[DFT (PBE)] HfZrO4 (space group P-4m2): a = 3.605 angstrom, c lattice constant = 5.255 angstrom, crystallographic density D_x = 8.113 g/cm^3, mean distance to the closest neighbouring atom = 2.072 angstrom
[r2SCAN meta-GGA] ZnSnN2 (space group Pca21): energy per atom referenced to the Pna21 atomic arrangement = 79.24 meV atom⁻¹
[DFT (PBE)] Mo (space group Im-3m): electronic density of states near the Fermi level (within about 0.2 eV) = 0.639 states/eV per atom, average Fermi velocity = 7.756 10⁵ m/s
[PET-MAD-S 1.6 (machine-learned potential)] K2CdF2Cl2 (space group I4/mmm) (remark: without LO-TO splitting): ω_max(Γ) = 428 cm⁻¹
[RPBE+SOC] WTi3Si3Ge (space group Pm), (001) plane strained biaxially by +2.4%: theoretical band gap E_g = 0.0 eV
[DFT (PBEsol)] PdPtGeSi (space group Pm), at a pressure of 10 GPa: cell volume per atom = 15 Å³ per atom
[PET-OMAD-S (machine-learned potential)] TiCu (space group R-3m): cell volume per atom = 14 Å³ per atom; vs expt.: TiCu (P4/mmm): volume 14.08 Å³/atom (diffraction)
[PBE+D3(BJ)] As2Se3 (space group C2/m): conduction-band effective mass = 0.21 m_e; vs expt.: As2Se3 (phase not stated): electron mass 0.36 m_e
[PET-OMat-S (machine-learned potential)] Al4PN3 (space group P-43m): formation energy from the elements = -1.0 eV atom⁻¹
[WC] TiTe (space group F-43m): net magnetic moment μ = 1.0 μB per atom
[DFT (PBE)] Ba2ScNbO6 (space group P4/mmm) (remark: doubtful: it includes the strain energy of another functional's geometry): formation energy from the elements = -3.0 eV atom⁻¹
[PET-MAD-S 1.6 (machine-learned potential)] KMg2Ga (space group F-43m): K_0 = 24 GPa
[MS2] Sb2AlAs3 (space group I-4m2): cell volume per atom = 28 Å³ per atom
[DFT (PBEsol)] PbO, sheet, +6% uniaxial strain in its plane, at right angles to a shortest lattice vector: energy difference ΔE with respect to the unstrained lattice = -0.142 meV atom⁻¹, in-plane uniaxial stress (+ tensile, − compressive) = 0.086 N/m
[PBEsol+SOC] B2AlP2Sb (space group P3m1), at the lattice parameters of B2AlP2As (remark: doubtful: the gap is so narrow that the bands may be crossed or inverted): theoretical smallest direct gap = 1.060 eV
[HSE06@PBE] RuO4 (space group C2/c), uniaxial [001] strain of +1.6%: theoretical smallest direct gap = 3.800 eV
[DFT (PBE)] GeSiO4 (space group C2), C2 order with 38% unlike pairs: formation energy from the elements = -2.2 eV atom⁻¹
[DFT (PBE)] ZrSiC2 (space group P63mc): cell volume per atom = 14 Å³ per atom
[DFT (PBEsol)] TiSi (space group P4/nmm): electronic density of states near the Fermi level (within about 0.2 eV) = 1.038 states/eV per atom
[DFT-LDA] ZrTiCu2 (space group Cm), uniaxial [001] strain of -0.5%: electronic density of states near the Fermi level (within about 0.4 eV) = 1.095 states/eV per atom, largest atomic spin magnetic moment = 0.001 Bohr magnetons
[DFT (PBEsol)] cubic SrSnO3: conduction-band effective mass = 0.20 m_e
[PET-OMat-S (machine-learned potential)] CuPt-ordered Ga2PAs: formation energy from the elements = -0.4 eV atom⁻¹
[MACE-MPA-0 (machine-learned potential)] BaGa2ZrO6 (space group R32): formation energy from the elements = -2.4 eV atom⁻¹
[SevenNet-l3i5 (machine-learned potential)] Zn2SeTe (space group P3m1): lowest optical-branch frequency at the BZ center (negative for an imaginary mode) = 46.93 cm⁻¹